HfNi2Si2 in Fmmm, no. 69 by WC => density of states N(E) averaged over approximately EF ± 0.4 eV 0.561 states/eV per atom
La6Sb3Se2S in C2/m, no. 12, [010] axis strained uniaxially by -1.5% by DFT (PBEsol) => density of states N(E) averaged over approximately EF ± 0.4 eV 0.450 states/eV per atom, E_strain 3.661 meV/atom, longitudinal stress in uniaxial tension (+) or compression (−) -2.686 GPa
TaNbPd in P4/nmm, no. 129 by HISS => density of states N(E) averaged over approximately EF ± 0.4 eV 0.597 states/eV per atom
WMoSi4 in P4/mmm by rMS-RPBEl => density of states N(E) averaged over approximately EF ± 0.4 eV 0.114 states/eV per atom
Nb6MoW2Pt3 in Immm, no. 71 by SG4 (remark: doubtful: the cells may differ in a second way, such as a distortion that only some of them made, so their differences needn't come from the stated change) => density of states N(E) averaged over approximately EF ± 0.4 eV 1.000 states/eV per atom
W2ZnO4 in Fd-3m, no. 227 by DFT (PBEsol) => density of states N(E) averaged over approximately EF ± 0.4 eV 0.388 states/eV per atom
Ti3Ag5 in Amm2 by HSE12 => density of states N(E) averaged over approximately EF ± 0.4 eV 0.387 states/eV per atom, spin polarization P close to the Fermi level -16.01 %, maximum local spin moment 1.441 μ_B
TiMoN2 in P312 by TPSS => density of states N(E) averaged over approximately EF ± 0.4 eV 0.328 states/eV per atom
Sc2ZrPdPt2 in C2/c by DFT (r2SCAN) => density of states N(E) averaged over approximately EF ± 0.4 eV 0.487 states/eV per atom
L10 NiPt by HSEsol => density of states N(E) averaged over approximately EF ± 0.4 eV 0.378 states/eV per atom, spin polarization P close to the Fermi level -36.90 %, maximum local spin moment 1.249 μ_B [measured: Ni0.5Pt0.5 (alloy, Fm-3m): ordered moment = 0.28 μB (for Ni, magnetic diffuse neutron scattering)]
Sr2MgAl3 in Cm by r²SCAN+SOC => density of states N(E) averaged over approximately EF ± 0.4 eV 0.425 states/eV per atom
La6As2SbP3 in C2/m, no. 12 by TM => density of states N(E) averaged over approximately EF ± 0.4 eV 0.178 states/eV per atom